Simulation summary

* Ag3PS4 (silver orthothiophosphate) (I-42m, tetragonal), (001) plane strained biaxially by -3%, remaining dimensions unchanged: evGW@r2SCAN calculated E_g^dir 2.807 eV [lab value: unstrained Ag3PS4 (Pmn21): optical gap 2.43 eV (at room temperature, by diffuse reflectance)]
* RbPb2F5 (I4/mmm, tetragonal): DD-r2SCANH calculated E_g^dir 6.463 eV
* CdZn2HgS4 (I-4, tetragonal), using the CdZn2HgSe4 cell parameters: sX-LDA calculated E_g^dir 1.329 eV
* AgPbOBr (P4/nmm, tetragonal), pressurized to 4 GPa: rVV10 calculated E_g^dir 0.172 eV
* Sr2TeSe2 (I4/mmm, tetragonal), pressurized to 3 GPa: M08-HX calculated E_g^dir 4.518 eV
* CsRb3P2I10 (Pmm2, orthorhombic): hybrid DFT (HSE06) calculated E_g^dir 2.708 eV, Hill-averaged shear modulus G_H 4.33 GPa, aggregate Young's modulus Y (VRH) 11.01 GPa, Poisson's ratio from the Hill-averaged bulk and shear moduli 0.271, longitudinal wave velocity of the polycrystalline aggregate 1.907 km/s, v_t (polycrystal) 1.068 km/s
* Mg6Zn3HgS2Te8 (Cm, monoclinic), +1% equibiaxial strain in (100): hybrid DFT (HSE06) calculated E_g^dir 1.411 eV, E(ε) − E(0) 1.424 meV per atom, average in-plane normal stress (+ tensile, − compressive) 0.740 GPa
* Mg3MoN4 (Pmn21), +1.5% biaxial strain in the (010) plane: MS-B86bl calculated E_g^dir 3.492 eV
* Ag3NbO4 (I-42m): hybrid DFT (HSE06) calculated E_g^dir 2.081 eV, directional harmonic mean hole mass ⟨1/m_h*⟩⁻¹ 1.683 m₀
* CsHgAlF6 (P312, trigonal): hybrid DFT (HSE06) calculated E_g^dir 5.269 eV
* SrInGaO4 (Imma, orthorhombic), using the BaInGaO4 cell parameters: GW (G₀W₀@HSE06) calculated E_g^dir 3.533 eV
* NbVO5 (Cc, monoclinic): DFT (PBEsol) calculated E_g^dir 2.131 eV